Relaxed structures from a DFT study of In on Mo's site in MoS2 (P63/mmc)

They can include metastable forms and reference structures, such as a clean host or a free molecule. Learned potentials proposed many of the starting structures, and made any amorphous part.

A periodic cell (InMo37S76, charge -2, atomic moments summing to 0.9 μB), relaxed in r2SCAN+rVV10:
114
Lattice="-11.1062 -8.2442 0 1.5866 -13.7404 0 -3.1732 -5.4962 12.4361" pbc="T T T"
S -9.531 -18.139 1.513
S -4.79 -15.581 1.549
S -1.646 -15.602 1.542
S -7.936 -15.505 1.541
S -0.15 -12.896 1.517
S -9.532 -12.786 1.549
S -6.353 -12.816 1.544
S -3.232 -12.84 1.541
S -7.889 -10.103 1.541
S -4.74 -10.079 1.549
S -9.374 -7.409 1.515
S -6.291 -7.345 1.542
S -0.017 -7.252 1.542
S -1.604 -4.548 1.55
S -6.369 -18.323 1.57
S -1.578 -10.072 1.57
S -11.117 -10.046 1.571
S -3.158 -7.321 1.55
S -4.781 -4.589 1.55
Mo -6.249 -20.174 3.108
In -9.516 -20.137 3.108
Mo -4.777 -17.407 3.108
Mo -7.914 -17.296 3.108
Mo -3.217 -14.669 3.108
Mo -0.085 -14.719 3.108
Mo -9.528 -14.604 3.108
Mo -6.359 -14.63 3.108
Mo -11.122 -11.882 3.108
Mo -7.922 -11.906 3.108
Mo -4.78 -11.913 3.108
Mo -1.693 -11.923 3.108
Mo -9.45 -9.225 3.108
Mo -6.315 -9.173 3.108
Mo -3.164 -9.153 3.108
Mo -0.035 -9.046 3.108
Mo -4.74 -6.421 3.108
Mo -1.591 -6.368 3.108
Mo -3.21 -3.668 3.108
S -6.369 -18.323 4.647
S -1.578 -10.072 4.646
S -11.117 -10.046 4.646
S -7.787 -21.15 4.702
S -3.194 -18.33 4.666
S -9.531 -18.139 4.703
S -4.79 -15.581 4.667
S -1.646 -15.602 4.674
S -11.123 -15.496 4.674
S -7.936 -15.505 4.675
S -0.151 -12.896 4.699
S -9.532 -12.786 4.667
S -6.353 -12.816 4.672
S -3.232 -12.84 4.675
S -7.889 -10.103 4.675
S -4.74 -10.079 4.667
S -6.291 -7.345 4.674
S -3.158 -7.321 4.666
S -1.604 -4.548 4.667
S -11.107 -22.903 7.769
S -9.519 -20.152 7.762
S -6.342 -20.15 7.767
S -11.107 -17.402 7.767
S -7.93 -17.403 7.767
S -4.757 -17.405 7.772
S -1.585 -17.405 7.777
S -12.693 -14.653 7.773
S -9.52 -14.655 7.77
S -6.344 -14.656 7.771
S -3.17 -14.657 7.772
S -11.107 -11.909 7.772
S -7.933 -11.909 7.771
S -4.759 -11.907 7.771
S -1.587 -11.907 7.768
S -9.519 -9.162 7.766
S -6.345 -9.159 7.769
S -3.172 -9.159 7.769
S -4.758 -6.41 7.773
Mo -9.518 -23.816 9.327
Mo -11.105 -21.069 9.322
Mo -7.931 -21.068 9.32
Mo -12.692 -18.32 9.326
Mo -9.518 -18.319 9.32
Mo -6.345 -18.32 9.327
Mo -3.172 -18.32 9.333
Mo -11.106 -15.572 9.327
Mo -7.932 -15.572 9.326
Mo -4.758 -15.572 9.327
Mo -1.585 -15.571 9.332
Mo -12.691 -12.824 9.333
Mo -9.519 -12.824 9.328
Mo -6.345 -12.823 9.327
Mo -3.172 -12.824 9.327
Mo -7.932 -10.075 9.325
Mo -4.759 -10.075 9.326
Mo -6.345 -7.327 9.326
Mo -3.172 -7.327 9.328
S -11.103 -22.897 10.884
S -7.932 -22.898 10.881
S -12.69 -20.153 10.882
S -9.517 -20.152 10.876
S -6.347 -20.152 10.881
S -11.104 -17.406 10.88
S -7.934 -17.404 10.88
S -4.761 -17.403 10.886
S -1.585 -17.403 10.891
S -12.691 -14.658 10.887
S -9.518 -14.657 10.884
S -6.346 -14.656 10.884
S -3.173 -14.654 10.886
S -11.103 -11.906 10.887
S -7.932 -11.907 10.883
S -4.759 -11.907 10.883
S -6.346 -9.16 10.882
S -3.172 -9.16 10.884
S -4.76 -6.414 10.887

A periodic cell (InMo17S36, charge +1), relaxed in HSE06 with forces of up to 0.11 eV/Å left:
54
Lattice="9.5196 0 0 4.7598 8.2442 0 0 0 12.4361" pbc="T T T"
S 1.759 0.771 1.506
S 4.777 0.9 1.547
S 7.842 0.858 1.528
S 9.482 3.889 1.506
S 7.954 6.428 1.485
S 11.1 6.439 1.544
S 3.123 3.631 1.59
S 6.338 3.659 1.57
S 4.753 6.399 1.566
Mo 3.239 1.748 3.107
Mo 6.286 1.818 3.097
In 9.585 1.873 3.086
Mo 4.737 4.563 3.099
Mo 7.858 4.715 3.101
Mo 11.068 4.681 3.096
Mo 6.422 7.192 3.095
Mo 9.512 7.325 3.099
Mo 12.657 7.274 3.098
S 3.12 3.638 4.611
S 6.339 3.659 4.629
S 4.753 6.4 4.629
S 1.751 0.774 4.689
S 4.782 0.899 4.654
S 7.852 0.862 4.66
S 9.484 3.887 4.689
S 7.954 6.426 4.713
S 11.101 6.439 4.652
S 3.175 1.829 7.777
S 6.345 1.831 7.777
S 9.52 1.831 7.776
S 4.756 4.577 7.776
S 7.931 4.579 7.777
S 11.106 4.58 7.774
S 6.346 7.327 7.78
S 9.521 7.331 7.777
S 12.694 7.327 7.776
Mo 1.591 0.919 9.31
Mo 4.764 0.92 9.31
Mo 7.938 0.919 9.309
Mo 3.175 3.666 9.309
Mo 6.349 3.667 9.309
Mo 9.524 3.668 9.308
Mo 4.763 6.414 9.309
Mo 7.937 6.416 9.309
Mo 11.111 6.415 9.307
S 3.173 1.831 10.844
S 6.347 1.832 10.842
S 9.52 1.832 10.842
S 4.756 4.578 10.841
S 7.932 4.58 10.838
S 11.106 4.582 10.841
S 6.345 7.326 10.84
S 9.523 7.327 10.841
S 12.692 7.326 10.841

A periodic cell (InMo17S36, net moment 1 μB), relaxed in HSE06:
54
Lattice="9.5196 0 0 4.7598 8.2442 0 0 0 12.4361" pbc="T T T"
S 1.72 0.805 1.52
S 7.816 0.85 1.533
S 4.757 0.901 1.549
S 9.492 3.852 1.518
S 7.949 6.429 1.521
S 11.09 6.428 1.546
S 3.149 3.653 1.588
S 6.348 3.656 1.586
S 4.753 6.413 1.58
Mo 3.235 1.787 3.105
Mo 6.269 1.801 3.106
In 9.549 1.863 3.118
Mo 4.749 4.574 3.105
Mo 7.899 4.692 3.106
Mo 11.102 4.666 3.105
Mo 6.408 7.247 3.105
Mo 9.509 7.326 3.105
Mo 12.636 7.271 3.106
S 3.15 3.653 4.623
S 6.348 3.656 4.625
S 4.753 6.412 4.631
S 1.725 0.801 4.695
S 7.809 0.845 4.686
S 4.756 0.9 4.662
S 9.492 3.859 4.7
S 7.949 6.429 4.689
S 11.089 6.426 4.665
S 3.174 1.833 7.791
S 6.346 1.833 7.79
S 9.521 1.833 7.789
S 4.759 4.58 7.79
S 7.931 4.581 7.791
S 11.108 4.581 7.79
S 6.346 7.328 7.792
S 9.521 7.331 7.791
S 12.694 7.329 7.79
Mo 1.591 0.92 9.324
Mo 4.764 0.921 9.324
Mo 7.938 0.921 9.323
Mo 3.177 3.668 9.324
Mo 6.35 3.668 9.324
Mo 9.524 3.669 9.323
Mo 4.763 6.415 9.324
Mo 7.936 6.416 9.324
Mo 11.111 6.417 9.323
S 3.174 1.833 10.858
S 6.347 1.832 10.858
S 9.52 1.833 10.858
S 4.76 4.58 10.858
S 7.932 4.58 10.855
S 11.107 4.581 10.856
S 6.346 7.328 10.857
S 9.521 7.329 10.857
S 12.693 7.329 10.857

A periodic cell (InMo17S36, charge -1), relaxed in HSE06:
54
Lattice="9.5196 0 0 4.7598 8.2442 0 0 0 12.4361" pbc="T T T"
S 1.721 0.804 1.527
S 7.795 0.83 1.531
S 9.496 3.841 1.53
S 7.965 6.429 1.53
S 11.088 6.409 1.547
S 4.748 0.913 1.556
S 3.184 3.673 1.581
S 6.361 3.659 1.583
S 4.761 6.434 1.584
Mo 3.229 1.832 3.104
Mo 6.263 1.817 3.105
In 9.544 1.851 3.105
Mo 4.774 4.593 3.105
Mo 11.131 4.639 3.105
Mo 7.913 4.687 3.105
Mo 6.433 7.253 3.104
Mo 9.515 7.325 3.105
Mo 12.626 7.257 3.104
S 3.184 3.673 4.628
S 6.36 3.659 4.627
S 4.761 6.434 4.625
S 1.721 0.803 4.681
S 7.796 0.829 4.678
S 4.748 0.912 4.654
S 9.496 3.841 4.681
S 7.964 6.429 4.68
S 11.089 6.409 4.662
S 3.174 1.833 7.79
S 6.346 1.832 7.789
S 9.52 1.833 7.789
S 4.76 4.581 7.789
S 7.932 4.581 7.79
S 11.107 4.58 7.789
S 6.346 7.328 7.791
S 9.521 7.331 7.79
S 12.693 7.329 7.789
Mo 1.591 0.919 9.325
Mo 4.764 0.921 9.325
Mo 7.937 0.92 9.324
Mo 3.177 3.667 9.324
Mo 6.35 3.667 9.325
Mo 9.523 3.669 9.324
Mo 4.763 6.416 9.324
Mo 7.937 6.416 9.324
Mo 11.111 6.415 9.324
S 3.173 1.833 10.86
S 6.347 1.832 10.86
S 9.52 1.833 10.86
S 4.76 4.58 10.859
S 7.932 4.58 10.858
S 11.107 4.58 10.858
S 6.346 7.328 10.859
S 9.522 7.329 10.858
S 12.693 7.329 10.859

A periodic cell (InMo17S36, charge -2, net moment 1 μB), relaxed in HSE06:
54
Lattice="9.5196 0 0 4.7598 8.2442 0 0 0 12.4361" pbc="T T T"
S 1.712 0.821 1.519
S 7.813 0.845 1.538
S 4.755 0.909 1.544
S 9.501 3.823 1.517
S 7.959 6.426 1.538
S 11.092 6.414 1.545
S 3.175 3.667 1.585
S 6.354 3.665 1.585
S 4.762 6.427 1.59
Mo 3.243 1.825 3.105
Mo 6.26 1.818 3.105
In 9.555 1.859 3.105
Mo 4.763 4.585 3.105
Mo 11.131 4.645 3.104
Mo 7.907 4.672 3.104
Mo 6.422 7.261 3.106
Mo 9.515 7.326 3.105
Mo 12.628 7.263 3.105
S 3.175 3.668 4.625
S 6.355 3.665 4.623
S 4.763 6.426 4.622
S 1.713 0.82 4.692
S 7.814 0.844 4.672
S 4.756 0.908 4.666
S 9.501 3.821 4.692
S 7.959 6.425 4.672
S 11.092 6.413 4.664
S 3.174 1.833 7.788
S 6.347 1.832 7.788
S 9.52 1.833 7.787
S 4.76 4.581 7.787
S 7.933 4.58 7.788
S 11.106 4.58 7.788
S 6.345 7.328 7.788
S 9.52 7.33 7.789
S 12.693 7.33 7.787
Mo 1.591 0.919 9.324
Mo 4.764 0.921 9.325
Mo 7.937 0.92 9.324
Mo 3.176 3.667 9.324
Mo 6.35 3.667 9.324
Mo 9.523 3.669 9.324
Mo 4.763 6.416 9.324
Mo 7.936 6.415 9.324
Mo 11.111 6.415 9.324
S 3.173 1.832 10.861
S 6.348 1.831 10.862
S 9.52 1.832 10.861
S 4.76 4.58 10.861
S 7.932 4.58 10.86
S 11.107 4.58 10.86
S 6.346 7.328 10.86
S 9.521 7.328 10.86
S 12.693 7.329 10.861

A periodic cell (InMo17S36, charge -3), relaxed in HSE06:
54
Lattice="9.5196 0 0 4.7598 8.2442 0 0 0 12.4361" pbc="T T T"
S 1.702 0.833 1.511
S 4.767 0.902 1.523
S 7.825 0.852 1.514
S 9.509 3.813 1.505
S 7.944 6.422 1.549
S 11.099 6.429 1.529
S 3.159 3.654 1.581
S 6.344 3.667 1.575
S 4.763 6.406 1.579
Mo 3.255 1.8 3.098
Mo 6.256 1.82 3.094
In 9.535 1.844 3.096
Mo 4.75 4.571 3.096
Mo 7.905 4.646 3.093
Mo 11.118 4.662 3.094
Mo 6.388 7.265 3.099
Mo 9.523 7.33 3.096
Mo 12.643 7.254 3.098
S 3.158 3.656 4.611
S 6.346 3.667 4.612
S 4.761 6.403 4.618
S 7.946 6.419 4.643
S 1.706 0.831 4.686
S 7.826 0.849 4.679
S 4.769 0.901 4.669
S 9.508 3.808 4.682
S 11.098 6.426 4.664
S 3.175 1.831 7.772
S 6.348 1.83 7.772
S 9.521 1.834 7.771
S 4.761 4.58 7.771
S 7.933 4.579 7.774
S 11.107 4.58 7.773
S 6.345 7.327 7.773
S 9.521 7.33 7.773
S 12.694 7.331 7.77
Mo 1.591 0.918 9.31
Mo 4.765 0.919 9.312
Mo 7.939 0.92 9.311
Mo 3.177 3.667 9.311
Mo 6.349 3.665 9.311
Mo 9.523 3.668 9.312
Mo 4.763 6.415 9.311
Mo 7.935 6.415 9.311
Mo 11.111 6.416 9.31
S 3.173 1.831 10.85
S 7.931 4.579 10.848
S 11.108 4.581 10.849
S 6.346 7.329 10.849
S 9.522 7.327 10.849
S 12.693 7.33 10.849
S 6.35 1.83 10.852
S 9.522 1.832 10.85
S 4.761 4.58 10.851

A periodic cell (InMo17S36, charge -1, net moment 2 μB), relaxed in HSE06:
54
Lattice="9.5196 0 0 4.7598 8.2442 0 0 0 12.4361" pbc="T T T"
S 1.728 0.822 1.519
S 4.773 0.898 1.538
S 7.826 0.853 1.536
S 9.509 3.845 1.516
S 7.949 6.428 1.531
S 11.097 6.439 1.539
S 3.145 3.649 1.597
S 6.349 3.663 1.587
S 4.759 6.409 1.584
Mo 3.259 1.775 3.106
Mo 6.27 1.811 3.105
In 9.553 1.86 3.105
Mo 4.751 4.573 3.105
Mo 7.897 4.679 3.105
Mo 11.1 4.687 3.105
Mo 6.402 7.246 3.105
Mo 9.52 7.332 3.105
Mo 12.645 7.268 3.106
S 3.145 3.65 4.613
S 6.349 3.663 4.622
S 4.759 6.409 4.627
S 1.728 0.821 4.691
S 4.774 0.897 4.673
S 7.827 0.852 4.674
S 9.509 3.844 4.694
S 7.95 6.427 4.679
S 11.097 6.438 4.671
S 3.174 1.833 7.79
S 6.347 1.832 7.79
S 9.52 1.833 7.789
S 4.759 4.58 7.789
S 7.932 4.58 7.79
S 11.107 4.581 7.789
S 6.345 7.328 7.79
S 9.52 7.33 7.79
S 12.694 7.329 7.789
Mo 1.591 0.919 9.324
Mo 4.764 0.921 9.325
Mo 7.938 0.92 9.324
Mo 3.176 3.667 9.324
Mo 6.349 3.667 9.324
Mo 9.523 3.669 9.324
Mo 4.763 6.415 9.324
Mo 7.936 6.415 9.324
Mo 11.111 6.416 9.323
S 3.173 1.832 10.859
S 6.348 1.832 10.86
S 9.52 1.833 10.859
S 4.759 4.579 10.859
S 7.932 4.58 10.858
S 11.107 4.581 10.858
S 6.345 7.327 10.858
S 9.521 7.328 10.858
S 12.693 7.329 10.858

A periodic cell (InMo17S36, charge +1), relaxed in DD-RSH-CAM:
54
Lattice="9.5196 0 0 4.7598 8.2442 0 0 0 12.4361" pbc="T T T"
S 1.76 0.77 1.501
S 7.838 0.856 1.524
S 9.48 3.891 1.502
S 7.954 6.428 1.487
S 11.101 6.437 1.547
S 4.775 0.902 1.551
S 3.127 3.632 1.588
S 6.338 3.66 1.569
S 4.754 6.399 1.565
Mo 3.234 1.754 3.108
Mo 6.287 1.821 3.097
In 9.585 1.873 3.087
Mo 4.738 4.564 3.099
Mo 7.86 4.713 3.102
Mo 11.07 4.674 3.096
Mo 6.423 7.195 3.094
Mo 9.51 7.325 3.099
Mo 12.659 7.274 3.098
S 3.124 3.641 4.614
S 6.339 3.66 4.63
S 4.754 6.401 4.63
S 11.102 6.437 4.649
S 1.752 0.771 4.693
S 4.781 0.901 4.651
S 7.848 0.859 4.664
S 9.483 3.889 4.693
S 7.954 6.425 4.711
S 3.174 1.828 7.778
S 6.344 1.83 7.778
S 9.52 1.831 7.777
S 4.756 4.576 7.777
S 7.931 4.579 7.778
S 11.106 4.579 7.775
S 6.346 7.326 7.781
S 9.521 7.331 7.778
S 12.694 7.327 7.777
Mo 1.591 0.918 9.31
Mo 4.764 0.92 9.311
Mo 7.938 0.92 9.309
Mo 3.176 3.666 9.308
Mo 6.349 3.667 9.309
Mo 9.524 3.669 9.308
Mo 4.763 6.414 9.308
Mo 7.938 6.416 9.309
Mo 11.111 6.415 9.307
S 3.173 1.831 10.843
S 6.347 1.832 10.841
S 9.52 1.832 10.841
S 4.756 4.578 10.84
S 7.931 4.58 10.837
S 11.106 4.581 10.84
S 6.345 7.326 10.839
S 9.523 7.326 10.84
S 12.691 7.326 10.84

A periodic cell (InMo17S36, net moment 1 μB), relaxed in DD-RSH-CAM:
54
Lattice="9.5196 0 0 4.7598 8.2442 0 0 0 12.4361" pbc="T T T"
S 1.723 0.802 1.516
S 7.814 0.848 1.529
S 4.757 0.902 1.55
S 9.492 3.857 1.515
S 7.949 6.429 1.521
S 11.091 6.428 1.547
S 3.149 3.653 1.588
S 6.348 3.656 1.586
S 4.753 6.412 1.579
Mo 3.233 1.787 3.105
Mo 6.27 1.802 3.106
In 9.549 1.863 3.118
Mo 4.749 4.574 3.105
Mo 7.899 4.693 3.106
Mo 11.101 4.665 3.105
Mo 6.407 7.247 3.105
Mo 9.509 7.326 3.105
Mo 12.638 7.271 3.106
S 3.15 3.652 4.623
S 6.348 3.656 4.626
S 4.754 6.411 4.632
S 1.728 0.798 4.699
S 7.807 0.843 4.69
S 4.757 0.901 4.661
S 9.492 3.864 4.703
S 7.949 6.43 4.689
S 11.09 6.427 4.664
S 3.174 1.833 7.791
S 6.346 1.832 7.791
S 9.521 1.833 7.789
S 4.759 4.58 7.79
S 7.931 4.581 7.792
S 11.108 4.581 7.79
S 6.346 7.328 7.793
S 9.52 7.331 7.791
S 12.693 7.329 7.79
Mo 1.591 0.92 9.324
Mo 4.764 0.921 9.324
Mo 7.938 0.921 9.323
Mo 3.177 3.668 9.324
Mo 6.35 3.668 9.324
Mo 9.524 3.669 9.323
Mo 4.763 6.415 9.324
Mo 7.937 6.416 9.324
Mo 11.112 6.417 9.323
S 3.174 1.833 10.857
S 6.347 1.832 10.857
S 9.52 1.833 10.857
S 4.759 4.58 10.858
S 7.932 4.58 10.855
S 11.107 4.581 10.856
S 6.346 7.327 10.856
S 9.521 7.329 10.856
S 12.693 7.328 10.856

A periodic cell (InMo17S36, charge -1), relaxed in DD-RSH-CAM:
54
Lattice="9.5196 0 0 4.7598 8.2442 0 0 0 12.4361" pbc="T T T"
S 1.724 0.802 1.523
S 7.793 0.829 1.527
S 9.496 3.845 1.527
S 7.964 6.429 1.532
S 11.089 6.41 1.548
S 4.749 0.914 1.558
S 3.183 3.672 1.582
S 6.36 3.66 1.582
S 4.761 6.433 1.583
Mo 3.228 1.831 3.104
Mo 6.266 1.819 3.105
In 9.543 1.85 3.105
Mo 4.773 4.593 3.105
Mo 11.13 4.64 3.105
Mo 7.913 4.686 3.106
Mo 6.431 7.253 3.104
Mo 9.515 7.325 3.105
Mo 12.628 7.258 3.104
S 3.183 3.672 4.628
S 6.36 3.659 4.628
S 4.761 6.433 4.626
S 1.724 0.801 4.685
S 7.794 0.828 4.682
S 4.749 0.913 4.652
S 9.496 3.845 4.685
S 7.964 6.429 4.678
S 11.09 6.409 4.661
S 3.174 1.833 7.79
S 6.346 1.832 7.79
S 9.52 1.832 7.789
S 4.76 4.581 7.79
S 7.932 4.581 7.79
S 11.107 4.58 7.79
S 6.346 7.328 7.791
S 9.521 7.331 7.79
S 12.693 7.329 7.789
Mo 1.591 0.919 9.325
Mo 4.764 0.921 9.325
Mo 7.937 0.92 9.324
Mo 3.177 3.668 9.324
Mo 6.35 3.667 9.324
Mo 9.524 3.669 9.324
Mo 4.763 6.416 9.324
Mo 7.937 6.416 9.324
Mo 11.111 6.416 9.324
S 3.173 1.832 10.859
S 6.347 1.831 10.86
S 9.52 1.833 10.859
S 4.76 4.58 10.859
S 7.932 4.58 10.857
S 11.107 4.58 10.858
S 6.346 7.328 10.858
S 9.522 7.329 10.858
S 12.693 7.328 10.859

A periodic cell (InMo17S36, charge -2, net moment 1 μB), relaxed in DD-RSH-CAM:
54
Lattice="9.5196 0 0 4.7598 8.2442 0 0 0 12.4361" pbc="T T T"
S 1.715 0.819 1.516
S 7.811 0.844 1.534
S 4.755 0.909 1.545
S 9.501 3.827 1.513
S 7.959 6.426 1.539
S 11.092 6.415 1.546
S 3.174 3.667 1.586
S 6.354 3.665 1.586
S 4.762 6.427 1.59
Mo 3.242 1.822 3.105
Mo 6.261 1.817 3.104
In 9.555 1.859 3.105
Mo 4.763 4.585 3.105
Mo 11.128 4.646 3.104
Mo 7.908 4.672 3.104
Mo 6.422 7.262 3.106
Mo 9.515 7.326 3.105
Mo 12.628 7.263 3.105
S 3.173 3.667 4.624
S 6.355 3.664 4.622
S 4.763 6.426 4.622
S 1.717 0.818 4.696
S 7.812 0.842 4.676
S 4.756 0.908 4.665
S 9.501 3.826 4.696
S 7.959 6.425 4.67
S 11.092 6.414 4.664
S 3.174 1.832 7.788
S 6.347 1.831 7.788
S 9.52 1.833 7.787
S 4.76 4.581 7.787
S 7.932 4.58 7.789
S 11.106 4.58 7.788
S 6.345 7.328 7.789
S 9.52 7.33 7.789
S 12.693 7.33 7.787
Mo 1.591 0.919 9.324
Mo 4.764 0.921 9.325
Mo 7.937 0.92 9.324
Mo 3.176 3.667 9.324
Mo 6.35 3.667 9.324
Mo 9.523 3.669 9.325
Mo 4.763 6.416 9.324
Mo 7.936 6.415 9.324
Mo 11.111 6.415 9.323
S 3.173 1.832 10.861
S 6.348 1.831 10.862
S 9.52 1.832 10.861
S 4.76 4.58 10.861
S 7.931 4.58 10.859
S 11.107 4.58 10.86
S 6.346 7.328 10.86
S 9.521 7.328 10.86
S 12.693 7.329 10.861

A periodic cell (InMo17S36, charge -3), relaxed in DD-RSH-CAM:
54
Lattice="9.5196 0 0 4.7598 8.2442 0 0 0 12.4361" pbc="T T T"
S 1.706 0.831 1.508
S 4.767 0.902 1.523
S 7.822 0.85 1.51
S 9.508 3.818 1.502
S 7.944 6.423 1.549
S 11.099 6.43 1.529
S 3.158 3.654 1.582
S 6.345 3.666 1.576
S 4.763 6.407 1.581
Mo 3.255 1.797 3.098
Mo 6.256 1.818 3.094
In 9.535 1.844 3.096
Mo 4.75 4.571 3.096
Mo 7.907 4.648 3.093
Mo 11.116 4.664 3.094
Mo 6.39 7.266 3.099
Mo 9.523 7.33 3.096
Mo 12.641 7.255 3.099
S 3.156 3.656 4.609
S 6.347 3.667 4.61
S 4.761 6.404 4.617
S 7.946 6.419 4.643
S 1.71 0.828 4.689
S 7.823 0.847 4.683
S 4.77 0.901 4.669
S 9.508 3.813 4.685
S 11.098 6.426 4.664
S 3.175 1.831 7.773
S 6.348 1.829 7.772
S 9.521 1.834 7.771
S 4.761 4.58 7.77
S 7.933 4.579 7.774
S 11.107 4.58 7.773
S 6.344 7.327 7.774
S 9.521 7.33 7.773
S 12.694 7.331 7.77
Mo 1.591 0.918 9.309
Mo 4.765 0.919 9.312
Mo 7.939 0.92 9.311
Mo 3.178 3.667 9.311
Mo 6.349 3.665 9.311
Mo 9.523 3.668 9.312
Mo 4.762 6.415 9.311
Mo 7.935 6.415 9.311
Mo 11.111 6.416 9.31
S 3.173 1.831 10.85
S 7.931 4.579 10.848
S 11.108 4.581 10.848
S 6.345 7.328 10.848
S 9.522 7.327 10.849
S 12.693 7.33 10.849
S 6.35 1.83 10.852
S 9.522 1.832 10.85
S 4.762 4.58 10.851

A periodic cell (InMo17S36, charge -1, net moment 2 μB), relaxed in DD-RSH-CAM:
54
Lattice="9.5196 0 0 4.7598 8.2442 0 0 0 12.4361" pbc="T T T"
S 1.731 0.82 1.515
S 4.773 0.899 1.538
S 7.824 0.852 1.532
S 9.509 3.849 1.512
S 7.949 6.428 1.531
S 11.097 6.44 1.54
S 3.145 3.649 1.597
S 6.349 3.663 1.587
S 4.759 6.41 1.584
Mo 3.258 1.774 3.106
Mo 6.271 1.811 3.105
In 9.554 1.86 3.105
Mo 4.751 4.573 3.105
Mo 7.898 4.679 3.105
Mo 11.099 4.686 3.105
Mo 6.403 7.248 3.105
Mo 9.519 7.332 3.105
Mo 12.646 7.27 3.106
S 3.145 3.65 4.613
S 6.349 3.663 4.622
S 4.759 6.409 4.627
S 1.731 0.819 4.696
S 4.774 0.898 4.673
S 7.825 0.851 4.678
S 9.509 3.848 4.698
S 7.95 6.427 4.679
S 11.097 6.438 4.67
S 3.174 1.832 7.79
S 6.347 1.832 7.79
S 9.52 1.833 7.789
S 4.759 4.58 7.789
S 7.931 4.58 7.79
S 11.107 4.58 7.789
S 6.345 7.328 7.791
S 9.52 7.33 7.791
S 12.693 7.329 7.789
Mo 1.591 0.919 9.324
Mo 4.764 0.921 9.325
Mo 7.938 0.92 9.324
Mo 3.177 3.667 9.324
Mo 6.349 3.667 9.324
Mo 9.523 3.669 9.324
Mo 4.763 6.415 9.324
Mo 7.936 6.416 9.324
Mo 11.111 6.416 9.323
S 3.173 1.832 10.859
S 6.348 1.832 10.859
S 9.52 1.833 10.859
S 4.759 4.579 10.859
S 7.932 4.58 10.857
S 11.107 4.581 10.858
S 6.345 7.327 10.858
S 9.521 7.328 10.857
S 12.693 7.328 10.858
